Calculated properties

rock-salt CsBr(001) surface, 7.2 Å slab by PBEsol => ionisation energy 5.66 eV; vs observed: CsBr (Pm-3m): ionisation energy = 7.29 eV (photoelectric threshold)
HfSeTe in P3m1, sheet, 4 layers by PBE+D3(BJ) => average nearest-neighbor distance ⟨d_NN⟩ 2.736 Å, vertical height h between the lowest and highest atoms 22.54 Å, mean interlayer spacing ⟨d⟩ 6.384 Å
IrPt in Pmmn by r²SCAN => electronic density of states near the Fermi level (within about 0.2 eV) 1.039 states/eV per atom, Fermi velocity averaged over the Fermi surface 4.184 10⁵ m/s
Ti₂CrN₃(001) surface in Immm, 8.8 Å slab by PBEsol => magnetic moment 0.34 μ_B/atom
diamond-cubic Ge(001) surface in Fd3̄m, H-capped slab of thickness 11.5 Å by HSE06 => theoretical E_g (direct) 1.518 eV
B4 MgSe(101̄0) surface, 7.3 Å slab by RPBE+D3 (remark: doubtful: it includes the strain energy of another functional's geometry) => E_surf 0.57 J/m2
HfVN₂(001) surface in Pmmn, 10.2 Å slab by PET-OMat-S (machine-learned potential) => E_surf 1.74 J/m2
Ta₃CN₂ in P6̄m2, neutral vacancy on the carbon sublattice, 24 atoms per supercell by revPBE => electronic density of states near the Fermi level (within about 0.4 eV) 0.300 states/eV per atom
orthorhombic TlF in Pbcm, atomically thin sheet, 3-layer by HSE06@PBE => theoretical VBM–CBM gap 3.98 eV
NiAg₃(111) surface in Pm3̄m, 6.9 Å slab by PBEsol => work function 4.67 eV
ScCu₂InO₄ in P3̄m1, substitutional zinc on the indium site, -1% (0001) epitaxial strain, dopant fraction 1/4 by SevenNet-0+D3(BJ) (machine-learned potential) => ΔE_sub 0.75 eV
SbSBr in Pnma, substitutional arsenic on the sulfur site, 1 out of 8 by PBE+D3 (remark: doubtful: the moment doesn't fit the electron count, so bands are partly filled on this k-mesh) => total magnetization of the cell 0.893 Bohr magnetons, largest single-site spin moment (m_max) 0.310 Bohr magnetons
Cs₂CaZnBr₆(110) surface in Fm3̄m, 11.8 Å slab by PET-OMat-S (machine-learned potential) => E_surf 0.18 J/m2
ordered Cd₀.₂Hg₀.₈S in I4̄m2 by MACE-MPA-0 (machine-learned potential) (remark: without LO-TO splitting) => highest optical phonon frequency at Γ 251 cm^-1
ordered InAs₀.₆Sb₀.₄ in R3m by PBEsol => average volume per atom 30.7 Å³ per atom
A15 Nb₃Al in Pm3̄n by rev-vdW-DF2 => enthalpy of formation -0.17 eV per atom; vs observed: formation enthalpy = -77 kJ/mol (powder, 298 K, Knudsen effusion vapour pressure)